Simulation summary

KSrBr₃ (Cmcm, no. 63) by r2SCAN+rVV10 -> electron effective mass 0.36 mₑ
Cs₃SO₄F (P-43m, no. 215) by HSE06 -> theoretical band gap Eg 6.16 eV
RuRh₄Pt₇ (P-3m1, no. 164) by PBEsol -> mean density of states in a window of roughly ±0.4 eV centred on EF 1.491 states/eV per atom, G_VRH 114.0 GPa, Young's modulus (Voigt–Reuss–Hill average) 303.0 GPa, C11 462.2 GPa, C12 229.7 GPa, C13 197.5 GPa
V₃Mo₃Al (P-1, no. 2), (001) face, 11.4 Å film by HSE12 -> work function Φ 4.48 eV
Co₂WSi₃ (P-4m2, no. 115), neutral Co(Si) defect (site 2 of 3), 24-atom cell, from the pure elements by PBEsol -> ΔEf 2.83 eV
ZnPS3 (P-1), sheet, 1 layer by r2SCAN+D3(BJ) -> electron effective mass 0.62 mₑ
ZrNbMo (Imma, no. 74) by optB88-vdW (remark: doubtful: it includes the strain energy of another functional's geometry) -> formation energy from the elements -0.08 eV atom⁻¹
Mn₄RhCo₃ (I4/mmm, no. 139), (100) face, 8.1 Å film by r2SCAN+rVV10 -> magnetic moment 2.50 μB per atom
La₃Cu₂Zn₇ (C2/m, no. 12), (100) face, 8.8 Å film by MACE-MPA-0 (machine-learned potential) -> surface energy 0.90 J m-2
PbCdBr₂I₂ (C2/m, no. 12), neutral V(Pb) defect, 36-atom cell by HSE06+D3(BJ) -> theoretical widest band gap in the vicinity of the Fermi level 3.075 eV, theoretical energy gap between occupied and unoccupied states 0.092 eV, total magnetic moment per cell 2 Bohr magnetons, maximum local spin moment 0.152 Bohr magnetons
CoPt₃Cu₂ (Pmm2, no. 25), (110) face, 4.3 Å film by HSE06 -> mean density of states in a window of roughly ±0.2 eV centred on EF 0.327 states/eV per atom, maximum local spin moment 2.463 Bohr magnetons
HgGa₂Se₂, (010)-oriented film, about 9 Å thick ({11-20} on the underlying hexagonal axes) by sX-LDA -> theoretical band gap Eg 0.91 eV
Sn₃O₄ (P2₁/c, no. 14), Fe(Sn) defect (3-fold site), 1 in 12 by r2SCAN+rVV10 -> theoretical widest band gap in the vicinity of the Fermi level 1.223 eV, theoretical energy gap between occupied and unoccupied states 1.223 eV; vs experiment: Sn3O4 (P21/c): band gap 2.46 eV (powder, nanostructure, UV-vis diffuse reflectance)
Ba₂GeBi₅ (I4mm, no. 107), neutral V(Bi) defect (5-fold site), 32-atom cell, from the pure elements by PBEsol -> ΔEf 0.77 eV
Sc₆MnAs₂ (P-62m, no. 189) by PBEsol -> formation energy from the elements -0.73 eV atom⁻¹
AuRhGeS₄ (Imma, no. 74) by HSE06 -> unit cell dimension a 7.151 Å, b-axis length 7.213 Å, unit-cell parameter c 9.964 Å, ρ 6.471 g/cm^3, average nearest-neighbor distance 2.373 Å, average nearest-neighbor distance around S (CN = 4) 2.401 Å
RhAuCu₂ (P4/mmm, no. 123), neutral Rh(Au) defect, 32-atom cell by SG4 -> mean density of states in a window of roughly ±0.4 eV centred on EF 1.079 states/eV per atom
SnSi7Ge8 (P3m1), neutral O interstitial, 32-atom cell, from the pure elements by PBEsol -> ΔEf -2.19 eV
YMoN₃ (Ama2, no. 40), (100) face, 3.7 Å film by r2SCAN -> surface energy 1.17 J m-2
Y₂NiZnO₆ (R-3, no. 148), (11-20) face, 5.4 Å film by HSE06 -> surface energy 1.08 J m-2
V₃Ru₅ (Pbam, no. 55), (100) face, 10.4 Å film by vdW-DF-C09 -> work function Φ 3.99 eV
ilmenite-type LiNbO₃, Sn(Li) defect, 1 in 8 by PBEsol -> theoretical widest band gap in the vicinity of the Fermi level 1.937 eV, theoretical energy gap between occupied and unoccupied states 0.042 eV; vs experiment: undoped LiNbO3 (ferroelectric, congruent, R3c): optical gap 3.94 eV (UV-VIS absorption)
K$_2$TlAsCl$_6$ (R3, rhombohedral), rubidium-for-potassium substitution (site 1 of 2), 1/6 substitution by HSE06 (remark: doubtful: it includes the strain energy of another functional's geometry) -> substitutional energy -0.02 eV
PdRh₄Pt₃Ag₄ (Cm, no. 8) by BEEF-vdW -> mean density of states in a window of roughly ±0.4 eV centred on EF 1.344 states/eV per atom, RhPtAg–PdRhAg mixing energy (P2/m endmembers as reference) -2.359 meV/atom